When Mn3NbO8 [P2] is calculated with HSE06 (remark: the magnetic order is undecided), the magnetic moment is 0.17 μB per atom.
When ferroelectric orthorhombic zirconia is calculated with HSE06, the calculated least direct gap is 5.63 eV. As measured, ZrO2 (monoclinic, P21/c) has a smallest direct gap of 5.3 eV (electron energy loss spectroscopy).
We ran at 0 K, r²SCAN+rVV10 on AlCd2LiTe4 [No. 31] and found that its largest clamped Pockels coefficient r is 4.45 pm/V, its clamped n³r in the best direction is 72.9 pm/V and its largest clamped n³r over the permittivity along the field is 7.91 pm/V.
We ran r²SCAN+rVV10 on BeZnSe2 [No. 115] and found that its volume is 19.7 Å³ per atom.